Computed values

- rhombohedral MgTe6O13 (space group R-3): r2SCAN heat of formation -1.28 eV atom⁻¹ [experiment: formation enthalpy -2526 kJ/mol, or -1.309 eV per atom (at 298 K, by acid-solution calorimetry)]
- monoclinic Sc2Hf3N6 (space group C2/m), helium at an interstitial site (He_i): r2SCAN binding energy Eb of one inserted He atom -0.66 eV, relaxation volume of one He interstitial 1.7 Å3, difference in total cell magnetic moment (with minus without one interstitial He atom) 0.00 μ_B
- monoclinic NaSi4As5 (space group P21/m): HSE06 theoretical E_gap 1.08 eV
- triclinic W2MoTe4 (space group P-1): r²SCAN+rVV10 modulus of rigidity 17 GPa, Young's modulus E 46 GPa
- rhombohedral YBiTe3 (space group R-3): r²SCAN+rVV10 magnetic moment per atom 0.00 μB per atom
- Au2AsP2 (space group C2/m): HSE06 theoretical Eg^dir 0.52 eV, theoretical Eg (with SOC) 0.00 eV
- Mn4CoBi2 (space group I4/mcm): r2SCAN modulus of rigidity 33 GPa, Young's modulus E 85 GPa
- orthorhombic AgI (space group Pnma): HSE06+D3 theoretical E_gap 2.28 eV [experiment: AgI (wurtzite, P63mc): band gap 2.8 eV (300 K)]
- TiSn2O6 (space group P42/mnm): r2SCAN EST(h⁺) 0.31 eV, hole polaron level depth (ε_pol − E_VBM) 1.42 eV
- tetragonal CsSc2Te2 (space group I4/mmm): r2SCAN (remark: the magnetic order is undecided) magnetic moment per atom 0.60 μB per atom
- orthorhombic Y2IrGe6 (space group Cmce): r2SCAN density 7.52 g/cc, energy above the lowest-energy combination of other phases -14 meV/atom, crystal binding energy relative to isolated atoms 4.93 eV atom⁻¹, density of states at the Fermi energy 0.21 per eV per atom
- rhombohedral CaCeAlSiO6 (space group R3), hydrogen at an interstitial site (H_i): r²SCAN+U relaxation volume of one H interstitial 7.0 Å3, difference in total cell magnetic moment (with minus without one interstitial H atom) -1.32 μ_B
- tetragonal BiTh2O2 (space group I4/mmm): r2SCAN largest local moment 0.13 μ_B, abs(P(EF)) 93 %
- TmLuO2(O2) (space group P-1): HSE06 (remark: 4f levels left out) theoretical Eg^dir 5.52 eV
- NiAs-type NbS (space group P63/mmc), (20-21) surface: r2SCAN γ_surf 0.97 J m-2
- tetragonal TiGaSb (space group P4/nmm): r2SCAN modulus of rigidity 49 GPa, Young's modulus E 126 GPa
- HfZn3 (space group Pm-3m): r2SCAN modulus of rigidity 40 GPa, Young's modulus E 108 GPa
- Ta4Ga2C3 (space group P63/mmc): r2SCAN magnetic moment per atom 0.00 μB per atom
- orthorhombic BiCu2SbS4 (100) (space group Pmn21): r²SCAN+rVV10 γ_surf 0.51 J m-2
- tetragonal TiO(SO4) (space group P4/n): r²SCAN+U+rVV10 modulus of rigidity 61 GPa, Young's modulus E 143 GPa
- MgCdTe2 (space group R3m), (10-14) surface: r²SCAN+rVV10 γ_surf 0.53 J m-2
- Be8Hf9N18 (space group Cm): r2SCAN (remark: the magnetic order is undecided) magnetic moment per atom 0.00 μB per atom
- rhombohedral LiBiAl6V8O32 (space group R3): HSE06 theoretical E_gap 2.98 eV
- monoclinic Ca2Bi2O7 (space group C2/c): r2SCAN modulus of rigidity 66 GPa, Young's modulus E 167 GPa
- tetragonal Cs2K (space group I4/mcm): r2SCAN V/N 111.8 Å³/atom
- monoclinic UB6O12 (space group P21/c): r2SCAN heat of formation -2.67 eV atom⁻¹
- CaGa2O4 (space group Fd-3m), (100) surface: r2SCAN (remark: may be polar) γ_surf 1.35 J m-2
- triclinic Ag15Al16RhSe24S8 (space group P1): r²SCANh (remark: the magnetic order is undecided) magnetic moment per atom 0.03 μB per atom
- Cu2Ni2VW3O16 (space group P1): r2SCAN heat of formation -1.84 eV atom⁻¹
- La2AlRhO6 (space group P21/m), (121) surface: r2SCAN γ_surf 1.41 J m-2
- monoclinic ordered LiInTe0.5Se1.5 (space group Pm): r²SCAN+rVV10 theoretical Eg^dir 0.51 eV
- cubic Mg4Ir6AuAs6 (space group Im-3m): r2SCAN V/N 16.5 Å³/atom